DFT results

AM05 run on half-Heusler SnIrMn finished: mean atomic volume = 18.5 Å3/atom; vs observed: volume = 19.69 Å³/atom (diffraction)